We ran DD-r2SCANH with spin-orbit coupling on KAg2PS4 [I-42m] and found that its calculated electronic band gap is 2.74 eV. As measured, it has a band gap of 2.92 eV (powder, optical absorption edge).
We ran DFT-HSE06 on SnGe3O8 [P3_221] and found that its calculated electronic band gap is 4.66 eV.